Simulation summary

* Cu3PSe4 (P-43m): r2SCAN meta-GGA average volume per atom 20.5 A^3/atom; vs expt.: Cu3PSe4 (Pmn21): volume 20.45 Å³/atom (diffraction)